Computed values

Hf3Se5S, sheet, +2.4% biaxial strain in its plane by HSE06@PBE => calculated lowest direct band-gap energy E_dir 2.525 eV
ZrGeSi4N8 (space group Pm) by LDA => calculated lowest direct band-gap energy E_dir 2.465 eV
HfZrO4 (space group P-4m2), +3.6% uniaxial strain along [001] by HSE06@PBE => calculated lowest direct band-gap energy E_dir 6.481 eV
GeSiC2 (space group P-6m2), +1.5% biaxial strain in the (0001) plane by PBE0@PBE => calculated lowest direct band-gap energy E_dir 2.837 eV
AgNbN2 (space group R-3m) by PW91 => calculated lowest direct band-gap energy E_dir 1.096 eV
Al3As2PO12 (space group C2) by PBE0@PBE => calculated lowest direct band-gap energy E_dir 6.907 eV
diindium trioxide (space group Pbcn) by mBJ => calculated lowest direct band-gap energy E_dir 2.903 eV [expt.: In2O3 (Ia-3): optical gap 3.7 eV]
Ge5C3 (space group P-43m) by B3LYP => calculated lowest direct band-gap energy E_dir 0.544 eV
B1 gallium mononitride by LDA => calculated lowest direct band-gap energy E_dir 2.997 eV [expt.: GaN (P63mc): band gap 3.44 eV (direct)]
GaPN2O (space group Cm), +3% biaxial strain in the (001) plane, other dimensions held by HSE06@PBE => calculated lowest direct band-gap energy E_dir 4.575 eV
TiZrCl8 (space group P2), +1.5% biaxial strain in the (001) plane, other dimensions held by r2SCAN => calculated lowest direct band-gap energy E_dir 2.882 eV
TiGeO4 (space group F-43m), at 6 GPa by B3PW91 => calculated lowest direct band-gap energy E_dir 6.858 eV
titanium(IV) oxide (space group P42/mnm), on the lattice of SnO2 by r2SCAN => calculated lowest direct band-gap energy E_dir 1.817 eV [expt.: unstrained TiO2 (anatase, I41/amd): smallest direct gap 3.98 eV (experiment quoted from earlier work)]
rhombohedral scandium(III) fluoride (space group R-3c) by LDA => calculated lowest direct band-gap energy E_dir 6.192 eV
ZrTi3O8 (space group Cm), +1% uniaxial strain along [100] by r²SCAN+rVV10 => calculated lowest direct band-gap energy E_dir 3.018 eV
Zn3GeO4 (space group R3m) by LDA => calculated lowest direct band-gap energy E_dir 0.626 eV
Ti2ScKO6 (space group Fm-3m) by GW (G0W0 from PBE) => calculated lowest direct band-gap energy E_dir 2.384 eV
Ge5HfN8 (space group I-4) by PBE => calculated lowest direct band-gap energy E_dir 1.528 eV
magnesium aluminium oxide (space group Imma), -1.2% biaxial strain in the (010) plane by PBE => calculated lowest direct band-gap energy E_dir 4.676 eV
GeSi2O6 (space group C2), +1% uniaxial strain along [100] by HSE06@PBE => calculated lowest direct band-gap energy E_dir 6.640 eV
wurtzite carborundum, +1.5% biaxial strain in the (10-10) plane, other dimensions held by TPSS => calculated lowest direct band-gap energy E_dir 4.065 eV [expt.: unstrained SiC (cubic, F-43m): smallest direct gap 6.0 eV (300 K)]
cubic aluminum monophosphide, +3% biaxial strain in the (111) plane, other dimensions held by GW (G0W0 from PBE) => calculated lowest direct band-gap energy E_dir 3.405 eV [expt.: unstrained AlP (zincblende, F-43m): smallest direct gap 3.63 eV (at zone centre, extrapolated to 0 K)]
vacancy-ordered double perovskite rubidium hexabromoplatinate(IV) by PBEsol => calculated lowest direct band-gap energy E_dir 1.234 eV
SrPbZr2O6 (space group Pmm2), +1.6% biaxial strain in the (010) plane, other dimensions held by GW (G0W0 from PBEsol) => calculated lowest direct band-gap energy E_dir 4.458 eV